First-principles data

According to MACE-MPA-0 (machine-learned potential), FeCoB [Ima2] (+3% biaxial strain in the (001) plane, other dimensions held) has an E_strained − E_unstrained of 26.63 meV/atom and an average in-plane stress (σxx + σyy)/2 (tensile > 0) of 15.23 GPa. According to GGA-PBE, CsCdF2I [Pmmm] has a compression modulus of 30 GPa. At the PBE+D3 level, Li2GaAlGe2 [Ima2] (remark: doubtful: it includes the strain energy of another functional's geometry) shows an energy difference ΔE with respect to the R3m ordered configuration of -0.206 meV/atom. As measured, GaAlO3 (alloy, R-3c) has a band gap of 6.45 eV (film, XPS energy-loss onset). At the BLYP+D3(BJ) level, GaAlO3 [Cm] (+3% biaxial strain in the (100) plane, other dimensions held) shows a calculated direct gap Eg,dir of 2.921 eV.